Simulation summary

## Ge3Si11 (Imm2)
PET-OMat-S (machine-learned potential) results
E_form: 0.0 eV per atom

## δ′-Ti₂N(001) surface, 4.4 Å thick layer
DFT (LDA) results
work function: 3.6 eV

## SnS2 (I-42d), (110) surface, 10.2 Å film
DFT-PBEsol results
surface energy σ: 0.6 J/m2

## In1 P2 Tl1 (Cm), -2% in-plane biaxial strain, (112̄0)-oriented (pseudocubic {110})
HSE03 results
remark: doubtful: the step to a band edge, which was taken from another method's bands, may not hold here
calculated E_LUMO − E_HOMO: 0.086 eV

## α-cristobalite SiO2 (P41212), Ga substituting for Si, 25% Ga
HSEsol results
calculated largest spacing between adjacent energy levels near the Fermi level: 5.749 eV
calculated E_LUMO − E_HOMO: 0.000 eV
total magnetic moment per cell: 1 Bohr magnetons
maximum local spin moment: 0.186 Bohr magnetons
experiment: undoped SiO2 (amorphous, fused silica): band gap 9.0 eV (298 K)

## Hf1 O4 Zr1 (P4̄m2), neutral V_O center (next to 2 Zr), pure-element reservoirs, 24-atom supercell
MACE-MPA-0 (machine-learned potential) results
formation energy: 5.7 eV

## Al6 As4 P1 Sb1 (P3m1), neutral V_As center (site 3 of 4), 48-atom supercell
DFT-PBE results
remark: doubtful: the moment doesn't fit the electron count, so bands are partly filled on this k-mesh
total magnetic moment per cell: 0.529 Bohr magnetons
maximum local spin moment: 0.024 Bohr magnetons

## Al7GaTe2Se2S4, sheet
RPBE results
electron affinity (EA): 3.5 eV

## Nb1 O4 Ti1, (100)-cut slab, t_film ≈ 10 Å, surface ∥ parent {110}_tet, S replacing the outermost O
AM05 results
magnetization M: 0.0 μB per atom

## C2 Si1 Ta1 (P6₃mc), Bi_Si center, substitution level 1/8
r2SCAN+rVV10 results
electronic density of states near the Fermi level (within about 0.4 eV): 0.308 states/eV per atom

## rock-salt SnSe(110) surface, 10.5 Å thick layer
hybrid DFT (HSE06) results
calculated Eg: 0.0 eV
experiment: bulk SnSe (orthorhombic (GeS-type, Pnma)): band gap 0.99 eV (single crystal, 20 K, x-polarised optical absorption)

## C1 Ge4 Si4 Sn1(100) surface (Imm2), 3.8 Å thick layer
DFT-PBE results
remark: doubtful
work function: 4.4 eV

## Se4 Si1 Sn1 (P2₁/c)
DFT-PBEsol results
theoretical density: 5.542 g/cc
average nearest-neighbour interatomic distance: 2.506 Å
a-axis lattice constant: 6.174 Å
unit cell dimension b: 6.941 Å
lattice constant c: 6.478 Å
β (conventional cell): 92.97 degrees

## Co1 Ni1 Si4 (R3̄m), neutral V_Si center (4-fold site), 24-atom supercell
DFT-PBEsol results
electronic density of states near the Fermi level (within about 0.4 eV): 0.317 states/eV per atom

## Se1 Sn2 Te1 (R3̄m)
DFT-PBEsol results
volume per atom: 28 Å³/atom

## MgZnSe2 (R3m)
DFT-PBEsol results
minimum optical phonon frequency ω_min at the Γ point (imaginary modes negative): 50.70 cm-1

## Ge1 Si10 Sn1 (Cm)
GW (G0W0@PBE) results
calculated Eg: 0.9 eV

## Al2 As1 P1 (R3m), Ge_As center, substitution level 1/7
DFT-PBE results
a-axis lattice constant: 3.965 Å
lattice constant c: 19.65 Å
average bond length at the dopant site (4 nearest neighbors): 2.463 Å
volume change per atom: 0.382 %

## N2 Sc1 Y1 (P4/mmm)
DFT (r2SCAN) results
calculated Eg: 0.4 eV

## MgGeN2 (P3m1)
HSE06+D3(BJ) results
calculated minimum direct band gap: 1.364 eV
experiment: MgGeN2 (Pna21): band gap 4.28 eV (film, optical transmittance)

## hcp Y(101̄1) surface, 8.2 Å thick layer
DFT (r2SCAN) results
electronic density of states near the Fermi level (within about 0.2 eV): 2.108 states/eV per atom

## Cd1 Li4 Mg3 (R3̄m), Zn_Mg center (8-fold site), substitution level 1/12
DFT-PBEsol results
electronic density of states near the Fermi level (within about 0.4 eV): 0.370 states/eV per atom

## Ge5 S1 Te4 (Cm)
DFT (r2SCAN) results
remark: doubtful
electron effective mass m*: 0.09 mₑ

## Cd2Zn4S3Te3 (Cm), neutral Te vacancy (site 1 of 3), 36-atom cell
r2SCAN+D4 results
calculated largest spacing between adjacent energy levels near the Fermi level: 1.524 eV
calculated E_LUMO − E_HOMO: 1.524 eV

## HfSiO4 (Cmmm), (010) surface, 6.5 Å film
HSE06@PBE results
calculated minimum direct band gap: 4.078 eV

## Al3 As4 In2 Sb1 (Cm)
DFT-PBE results
volume per atom: 27 Å³/atom

## In2ScAlO4 (P-3m1), neutral Al-on-Sc antisite, 32-atom cell, from the pure elements
DFT (r2SCAN) results
formation energy: 1.3 eV

## Al1 Ga2 In1 O6 (R3)
MACE-MPA-0 (machine-learned potential) results
elastic constant C44: 72.32 GPa
highest phonon frequency at q = 0 for the cell used in the calculation: 644.2 cm-1
InGa₃O₆–InAl₃O₆ mixing energy (R3 endmembers as reference): -0.272 meV atom⁻¹
isotropic Poisson ratio (VRH): 0.307
vL (polycrystal): 7.013 km s⁻¹
aggregate shear-wave velocity VS: 3.704 km s⁻¹

## C1 Ge1 Si2 (P3m1), P_Ge center (site 2 of 3), substitution level 1/9
DFT-PBEsol results
a-axis lattice constant: 3.412 Å
lattice constant c: 17.74 Å
average bond length at the dopant site (4 nearest neighbors): 2.239 Å
volume change per atom: 0.073 %

## stage-1 LiC₆(101̄0) surface, 11.2 Å thick layer
DFT-PBEsol results
electronic density of states near the Fermi level (within about 0.2 eV): 0.276 states/eV per atom

## F2 H2 K1 Rb3 (I4/mmm), neutral V_Rb center (next to 4 F and 2 H), 32-atom supercell
HSEsol results
remark: doubtful
total magnetic moment per cell: 1 Bohr magnetons

## Hf2 Ni3 Si4(110) surface (Cmce), 7.2 Å thick layer
DFT-PBEsol results
electronic density of states near the Fermi level (within about 0.2 eV): 0.487 states/eV per atom